{"compound": "monoclinic NaSbO2 (sodium antimonite)", "space_group": "C2/c", "method": "MGGAC", "electron effective mass [m_e]": 0.40}
{"compound": "tetragonal Pd5Pt3Si4", "space_group": "I-42m", "method": "r²SCAN", "density of states within about 0.4 eV of the Fermi level [states/eV per atom]": 0.355, "highest zone-centre vibration of the computed cell [cm⁻¹]": 397.5, "energy of mixing from Pt2Si and Pd2Si in the I4/mmm structure [meV/atom]": -19.48}
{"compound": "Mg2ZrAu4Ge", "space_group": "P4/mmm", "method": "GGA-PBEsol", "resistivity at 300 K [μΩ cm]": 35}
{"compound": "cubic RhCoP", "space_group": "F-43m", "method": "HSE12s", "calculated band gap [eV]": 0.0}
{"compound": "CN", "space_group": "Pnnm", "system": "-4.5% biaxial strain in the (010) plane", "method": "HISS", "remark": "without LO-TO splitting", "highest zone-center phonon [cm-1]": 1610, "observed": "unstrained CN (Pbca): highest zone-centre phonon 2340 cm⁻¹ (20 K, Raman spectroscopy)"}
{"compound": "orthorhombic RuLiO3", "space_group": "Pmmm", "method": "HSE", "volume [Å³/atom]": 11}
{"compound": "tetragonal W8Al3B", "space_group": "P422", "method": "GGA-PBEsol", "bulk modulus [GPa]": 261}
{"compound": "tetragonal Ti2Co", "space_group": "I4/mmm", "system": "under 2 GPa", "method": "r2SCAN+rVV10", "calculated band gap [eV]": 0.0, "observed": "Ti2Co (Fd-3m) at ambient pressure: band gap 0 eV (a metal, no gap)"}
{"compound": "hexagonal SrCdOTe", "space_group": "P63mc", "method": "GGA-PBEsol", "remark": "doubtful", "mean electronic relative permittivity": 6.330, "long-wavelength refractive index (mean over directions)": 2.516}
{"compound": "RbNaZn2P2", "space_group": "P4mm", "method": "r2SCAN+D4", "calculated smallest direct gap [eV]": 1.052}
{"compound": "orthorhombic NbZrTa2Si2", "space_group": "Fmm2", "method": "GGA-PBEsol", "lowest optical phonon at the zone centre (negative if imaginary) [cm⁻¹]": 115.2, "electron-phonon coupling constant λ": 0.431, "electrons' mean free path at 300 K [nm]": 4.564}
{"compound": "tetragonal Zr2AgGa", "space_group": "P4/mmm", "method": "GGA-PBEsol", "lowest optical phonon at the zone centre (negative if imaginary) [cm⁻¹]": 106.9, "resistivity from phonons at 300 K (in the basal plane) [μΩ cm]": 22.24, "resistivity from phonons at 300 K (along c) [μΩ cm]": 46.29, "electron-phonon coupling constant λ": 0.569, "electrons' mean free path at 300 K [nm]": 4.627}